{"formula": "Cs2Rb2NiO5", "sg": "P-1", "xc": "r2SCAN+U", "remark": "the magnetic order is undecided", "maximum magnetic moment on an individual atom [μ_B]": 0.83, "saturation magnetisation μ_0M_s [T]": 0.05, "energy of the lowest non-ferromagnetic order relative to the ferromagnetic state [meV per magnetic atom]": 0.0}
{"formula": "tetragonal HfOS (hafnium oxysulfide)", "sg": "P4/nmm, No. 129", "xc": "DFT (r2SCAN)", "theoretical smallest valence-to-conduction band separation at the same k-point [eV]": 1.52}
{"formula": "Cs3Ag2SnAs3", "sg": "P-62m", "xc": "HSEsol", "V/N [Å^3/atom]": 32.6}
{"formula": "rhombohedral DyCuS2", "sg": "R-3m, No. 166", "xc": "rev-vdW-DF2", "V/N [Å^3/atom]": 18.8, "measured": "DyCuS2 (Pnma): volume = 20.95 Å³/atom (diffraction)"}
{"formula": "Zr3Ti2Si3", "sg": "P63/mcm", "xc": "DFT (r2SCAN)", "total magnetic moment per atom [μB/atom]": 0.00}
{"formula": "hexagonal TlMgBr3", "sg": "P6_3/mmc, No. 194", "xc": "DFT (r2SCAN)", "total magnetic moment per atom [μB/atom]": 0.00}
{"formula": "LuPb2", "sg": "Immm", "xc": "DFT (r2SCAN)", "formation energy from the elements [eV atom⁻¹]": -0.21}
{"formula": "cubic CoNpTe", "sg": "F-43m, No. 216", "xc": "r2SCAN+rVV10", "formation energy from the elements [eV atom⁻¹]": -0.53}